First-principles data

Within BLYP, monoclinic GeSiN<sub>2</sub>O (Cc) (uniaxial strain ε = -2% along [010]) is found to have a mean atomic volume of 13.3 A^3/atom.
A sheet of GeSe was studied in LDA, where its wavenumber of the lowest-lying optical phonon at the Brillouin zone centre (negative if imaginary) equals 76.42 cm⁻¹.
Within WC, cubic perovskite PbSnO3 (Pm-3m) is found to have a calculated band gap of 1.37 eV. Experiment gives PbSnO3 (Fd-3m) a band gap of 2.8 eV (powder, UV-vis diffuse reflectance).
Within PBE, tetragonal BaRuO<sub>2</sub>S (P4/mmm) is found to have a mean atomic volume of 16.4 A^3/atom.
Ag3AsS3 (R3c) (+1.5% uniaxial strain along [0001]) was studied in LDA, where its calculated lowest direct bandgap equals 1.311 eV. When unstrained Ag3AsS3 (R3c) is measured, the smallest direct gap is 2.17 eV (optical absorption).
Ga5NP2As2 (R3m) was studied in GFN1-xTB (tight binding), where its mean atomic volume equals 21.2 A^3/atom.
trigonal HgZn<sub>5</sub>SeTe<sub>5</sub> (P3m1) was studied in PET-MAD-S 1.6 (machine-learned potential), where its E<sub>form</sub> equals -0.54 eV atom⁻¹.
Within MACE-MPA-0 (machine-learned potential), HfZrO4 (Pmmn) is found to have a mean atomic volume of 11.5 A^3/atom.
Within MEAM (force field), tetragonal Fe<sub>2</sub>CoNi (P4mm) (uniaxially strained by +4.5% along [110], zero transverse strain) is found to have an E<sub>strain</sub> of 22.21 meV atom⁻¹ and an applied uniaxial stress (σ > 0 for tension) of 12.87 GPa.
cubic CuNi<sub>3</sub> (Pm-3m) (under 8 GPa) was studied in EAM (force field), where its wavenumber of the lowest-lying optical phonon at the Brillouin zone centre (negative if imaginary) equals 218.4 cm⁻¹.
monoclinic PdNi<sub>7</sub>Ge<sub>7</sub>Si (Pm) was studied in PBE, where its mean atomic volume equals 13.9 A^3/atom.
Within PBE0@PBE, triclinic Ga<sub>2</sub>Ge<sub>4</sub>O<sub>11</sub> (P-1) is found to have a calculated band gap of 4.63 eV.
Within revPBE+D3(BJ), trigonal AlBN<sub>2</sub> (P-3m1) (under 1.5 GPa) is found to have a mean atomic volume of 10.9 A^3/atom.
LuTlPI (R3m) was studied in PET-OMat-S+D3(BJ) (machine-learned potential), where its mean atomic volume equals 30.2 A^3/atom.
Within r²SCAN, hexagonal MgY<sub>2</sub>Te<sub>4</sub> (P-6m2) (under biaxial strain of +1% in the (0001) plane) is found to have a reciprocal of the direction-averaged inverse hole effective mass of 0.772 m0, an E<sub>strain</sub> of 1.514 meV atom⁻¹ and an average in-plane normal stress (+ tensile, − compressive) of 0.603 GPa.
Within PBE, cubic perovskite PZO is found to have an E<sub>form</sub> of -2.47 eV atom⁻¹.